{"formula": "BeHgZn2S4", "sg": "I-42m", "xc": "r2SCAN+D3(BJ)", "computed band gap [eV]": 2.20}
{"formula": "hexagonal Sc3Cu2Zn3", "sg": "P-62m, No. 189", "xc": "TM", "average DOS within approximately ±0.2 eV of the Fermi level [states/eV per atom]": 0.832}
{"formula": "rock-salt MgSe", "case": "sheared by +1.8% between the [110] and [001] axes", "xc": "r2SCAN meta-GGA", "computed band gap [eV]": 2.36, "experiment": "unstrained MgSe (zinc blende, F-43m): band gap 4.05 eV (300 K)"}
{"formula": "tetragonal YLuHgO2", "sg": "I4mm, No. 107", "case": "in the unit cell of YLuAgO2", "xc": "r2SCAN meta-GGA", "remark": "without LO-TO splitting", "highest optical phonon frequency at Γ [cm⁻¹]": 542}
{"formula": "rhombohedral PbGe8C", "sg": "R3m, No. 160", "xc": "r2SCAN meta-GGA", "frequency of the lowest Γ-point optical mode (negative values denote imaginary frequencies) [cm⁻¹]": 32.25}
{"formula": "cubic Sn4O", "sg": "Pm-3m, No. 221", "xc": "HSE06 hybrid DFT", "frequency of the lowest Γ-point optical mode (negative values denote imaginary frequencies) [cm⁻¹]": -208.8}
{"formula": "wolframite-type NiMoO4", "case": "biaxially strained by +2% in the (010) plane", "xc": "r2SCAN meta-GGA", "remark": "not the ground state", "total magnetic moment per atom [μB/atom]": 0.33}
{"formula": "tetragonal WMnAl", "sg": "I4mm, No. 107", "xc": "MACE-MPA-0 (machine-learned potential)", "heat of formation [eV per atom]": -0.17}
{"formula": "rutile GeO2", "sg": "P42/mnm", "xc": "rSCAN", "computed band gap [eV]": 2.28, "experiment": "band gap 4.68 eV (rutile)"}
{"formula": "orthorhombic YNbO4", "sg": "Cmc2_1, No. 36", "xc": "MACE-MPA-0 (machine-learned potential)", "G_Hill [GPa]": 59.81, "E_VRH [GPa]": 150.0, "Poisson's ratio (Hill)": 0.254, "longitudinal sound velocity vl (polycrystalline) [km s⁻¹]": 6.057, "transverse sound velocity vt of the polycrystalline aggregate [km s⁻¹]": 3.480, "θD from elastic constants [K]": 480.0}
{"formula": "trigonal Si5C", "sg": "P3m1, No. 156", "case": "under an applied pressure of 2 GPa", "xc": "GFN1-xTB (tight binding)", "frequency of the lowest Γ-point optical mode (negative values denote imaginary frequencies) [cm⁻¹]": 92.12}
{"formula": "tetragonal YMnRuSi2", "sg": "I-4m2, No. 119", "xc": "MACE-MPA-0 (machine-learned potential)", "highest Gamma-point phonon wavenumber of the calculated cell [cm⁻¹]": 374.3, "ΔH_mix relative to YMn2Si2 (I4/mmm) and YRu2Si2 (I4/mmm) [meV/atom]": -1.655}
{"formula": "SrRhGeSi2", "sg": "I4mm", "xc": "DFT (PBEsol)", "bulk modulus B [GPa]": 102}
{"formula": "trigonal La4Y2O9", "sg": "P3m1, No. 156", "xc": "r2SCANh", "computed band gap [eV]": 5.22}
{"formula": "cubic AlN", "sg": "Fm-3m, No. 225", "case": "biaxially strained by -2% in the (110) plane", "xc": "PET-OMAD-S+D3(BJ) (machine-learned potential)", "average volume per atom [Å^3/atom]": 7.8, "experiment": "unstrained AlN (P63mc): volume 10.43 Å³/atom (diffraction)"}
{"formula": "ferroelectric LiNbO3", "sg": "R3c", "case": "+3.6% shear strain between [0001] and [1-100]", "xc": "PBEsol+DMFT", "highest long-lived on-site d-electron moment in the paramagnetic (PM) phase [μB]": 0.000, "maximum instantaneous local moment of a d shell [μB]": 1.360}
{"formula": "Sr2ZrTiO6", "sg": "Pm", "xc": "MACE-MPA-0 (machine-learned potential)", "transverse sound velocity vt of the polycrystalline aggregate [km s⁻¹]": 2.500, "θD from elastic constants [K]": 319.0}
{"formula": "cubic HfCu2Zn", "sg": "Fm-3m, No. 225", "xc": "DFT (PBEsol)", "average DOS within approximately ±0.2 eV of the Fermi level [states/eV per atom]": 0.324, "average band velocity magnitude at EF [10⁵ m/s]": 6.113, "G_Hill [GPa]": 47.33, "E_VRH [GPa]": 128.2, "second-order elastic constant C11 [GPa]": 178.1, "second-order elastic constant C12 [GPa]": 129.9}
{"formula": "CrFe4Pt", "sg": "F-43m", "xc": "HSE06 hybrid DFT", "second-order elastic constant C44 [GPa]": 74.34, "largest on-site spin moment [μB]": 3.800, "Poisson's ratio (Hill)": 0.278, "longitudinal sound velocity vl (polycrystalline) [km s⁻¹]": 5.137, "transverse sound velocity vt of the polycrystalline aggregate [km s⁻¹]": 2.851, "θD from elastic constants [K]": 394.4}
{"formula": "tetragonal BaPtSn2Si", "sg": "I4mm, No. 107", "xc": "SevenNet-0 (machine-learned potential)", "G_Hill [GPa]": 16.93, "E_VRH [GPa]": 47.25, "second-order elastic constant C11 [GPa]": 85.74, "second-order elastic constant C12 [GPa]": 67.02, "second-order elastic constant C13 [GPa]": 66.24, "second-order elastic constant C33 [GPa]": 113.6}
{"formula": "orthorhombic LaMg", "sg": "Cmcm, No. 63", "case": "in the unit cell of LaIn", "xc": "SG4", "frequency of the lowest Γ-point optical mode (negative values denote imaginary frequencies) [cm⁻¹]": 49.11}
{"formula": "rhombohedral NaRhBr6", "sg": "R-3, No. 148", "xc": "HSE06 hybrid DFT", "computed band gap [eV]": 0.00}
{"formula": "monoclinic Sn3TaSe6Te2", "sg": "P2/m, No. 10", "xc": "HSE06 hybrid DFT", "computed band gap [eV]": 0.00}
{"formula": "tetragonal HfSnO4", "sg": "I4_1/a, No. 88", "xc": "LC-ωPBE", "computed band gap [eV]": 10.75}
{"formula": "tetragonal Mn2Fe2Ni", "sg": "I4mm, No. 107", "case": "+1% strain along [001], no Poisson relaxation", "xc": "HSE06 hybrid DFT", "average DOS within approximately ±0.2 eV of the Fermi level [states/eV per atom]": 0.396, "spin polarisation in the vicinity of the Fermi level [%]": -38.19, "largest on-site spin moment [μB]": 4.255, "uniaxial stress (tension positive) [GPa]": 1.585}
{"formula": "galena (PbS)", "sg": "Fm-3m", "case": "+3% uniaxial strain along [110], other dimensions held", "xc": "rVV10", "strain energy [meV/atom]": 6.827, "uniaxial stress (tension positive) [GPa]": 2.589}
{"formula": "MgNi2Ga", "sg": "P4/mmm", "xc": "SOGGA", "average volume per atom [Å^3/atom]": 12.4}
{"formula": "tetragonal CaTl2SiSe4", "sg": "I-42m, No. 121", "xc": "DFT (PBEsol)", "second-order elastic constant C44 [GPa]": -3.58}
{"formula": "MnPd2Ga", "sg": "Fm-3m", "xc": "optPBE-vdW", "remark": "without LO-TO splitting", "highest optical phonon frequency at Γ [cm⁻¹]": 200}
{"formula": "B20 PtAl", "sg": "P2_13, No. 198", "case": "+1.2% [111] uniaxial strain", "xc": "MEAM (force field)", "average volume per atom [Å^3/atom]": 14.5}
{"formula": "MAX-phase Mo2GaC", "xc": "DFT (PBEsol)", "average volume per atom [Å^3/atom]": 13.0}
{"formula": "tetragonal AgZn2InSe4", "sg": "I-42m, No. 121", "xc": "r2SCAN meta-GGA", "average volume per atom [Å^3/atom]": 25.3}